DFT results

When C7H5IO2 (P2_1) is calculated with r2SCAN+D3(BJ), the calculated Eg (direct) is 2.468 eV.
We ran HSE06+D3(BJ) on CH6F6N3As (R-3m) and found that its calculated Eg (direct) is 5.550 eV.
When CdHgS2 (R3m) (+1.5% biaxial strain in the (10-10) plane) is calculated with HSE06, the calculated Eg (direct) is 0.995 eV, the ΔE vs. the undeformed cell is 2.944 meV/atom and the mean in-plane normal stress in the tension-positive convention is 1.232 GPa.
We ran DD-r2SCANH on CS2 (Pnma) and found that its calculated Eg (direct) is 5.980 eV.
We ran PBEsol on La2Sc3LuO9 (P3m1) and found that its calculated Eg (direct) is 3.130 eV.
We ran HSE06 on BiBr2Ca8SbTe4 (C222) and found that its calculated Eg (direct) is 1.194 eV and its orientationally averaged effective hole mass (harmonic average) is 0.337 m_e.
When HfPtS6Zr (Cm) (keeping the HfZrPtSe6 lattice) is calculated with r2SCAN+rVV10, the calculated Eg (direct) is 1.665 eV.
When BrHg (I4/mmm) is calculated with HLE17, the calculated Eg (direct) is 2.854 eV.
When Zr2Sn3S4Se6 (P3m1) is calculated with LDA, the calculated Eg (direct) is 0.660 eV.
When HgMg2Te4Zn (R3m) is calculated with vdW-DF-cx, the calculated Eg (direct) is 0.971 eV.
We ran HSE06 on Ge4Se3Te (Pm) and found that its calculated Eg (direct) is 1.047 eV.
When Cu2GeHgSe3Te (Cm) (+2.4% strain applied along the [010] axis) is calculated with HSE06 (remark: doubtful), the calculated Eg (direct) is 0.340 eV.
When BaMgO2 (P4/mmm) is calculated with HSE06, the calculated Eg (direct) is 2.127 eV, the GH is 51.40 GPa, the isotropic Young's modulus in the Voigt–Reuss–Hill (VRH) scheme is 130.5 GPa, the elastic modulus C11 is 154.8 GPa, the elastic modulus C12 is 64.93 GPa and the elastic modulus C13 is 58.83 GPa.
When LaBaO2Br (I4mm) (on the lattice of LaPbO2Br) is calculated with HSE06, the calculated Eg (direct) is 4.899 eV.
When Mg2N4SbTl (Pmn2_1) (keeping the Mg2InSbN4 lattice) is calculated with GW (G₀W₀@PBEsol), the calculated Eg (direct) is 1.514 eV.
When C6H11NS5 (P1) is calculated with HSE06+D3(BJ), the calculated Eg (direct) is 3.220 eV.
We ran rev-vdW-DF2 on AlIn2N4Y (C2/m) (keeping the YSc2AlN4 lattice) and found that its calculated Eg (direct) is 1.661 eV.
We ran HSE06 on Ag2GeHgOSTe2 (P1) (-1% (001) biaxial strain) and found that its calculated Eg (direct) is 0.302 eV.
We ran evGW0@r2SCAN on AgH3K (I4/mmm) and found that its calculated Eg (direct) is 1.227 eV.
We ran r²SCAN on O2Si (I4/m) (keeping the GeO2 lattice) and found that its calculated Eg (direct) is 4.876 eV. In experiments on unstrained O2Si (P42/mnm), the optical gap is 8.75 eV (single crystal, 290 K, optical absorption threshold).
When GeO8Pb5 (P-1) is calculated with LAK, the calculated Eg (direct) is 2.818 eV.
When cubic BaTiO3 (Pm-3m) (at 8 GPa) is calculated with GW (G₀W₀@PBEsol), the calculated Eg (direct) is 3.337 eV. Experimentally, BaTiO3 (Pm-3m) at ambient pressure has a band gap of 3.41 eV (thermal gap from high-temperature equilibrium conductivity (above 600 C), conductivity minimum vs PO2).
We ran MS0 on CuLu3O6 (P-1) and found that its calculated Eg (direct) is 1.149 eV.
We ran HSE06 on CsHS (P2_1/m) (keeping the CsHSe lattice) and found that its calculated Eg (direct) is 3.995 eV and its orientationally averaged effective hole mass (harmonic average) is 1.431 m_e.
We ran HSE12 on Br2La2Sn (R-3m) and found that its calculated Eg (direct) is 1.025 eV.
We ran HSE06 on Cd3S3TeZn (P3m1) (-2% strain applied along the [11-20] axis) and found that its calculated Eg (direct) is 0.510 eV.
We ran HSE06 on BiF6Ir (R-3) and found that its calculated Eg (direct) is 3.841 eV.
We ran HSE06 on H6NiPb (R-3m) (under biaxial strain of +2.4% in the (10-10) plane, other dimensions fixed) and found that its calculated Eg (direct) is 3.225 eV, its ΔE vs. the undeformed cell is 2.685 meV/atom and its mean in-plane normal stress in the tension-positive convention is 2.263 GPa.
When AsCl3 (R-3) is calculated with HSE06+D3, the calculated Eg (direct) is 5.100 eV.
We ran HSE12 on La3NbO7 (Pnma) and found that its calculated Eg (direct) is 4.942 eV.
When Hf2ZrTiO8 (C2/m) is calculated with evGW0@r2SCAN, the calculated Eg (direct) is 4.809 eV.
We ran HSE12s on ClLa2O4Y (P4/mmm) and found that its calculated Eg (direct) is 4.673 eV.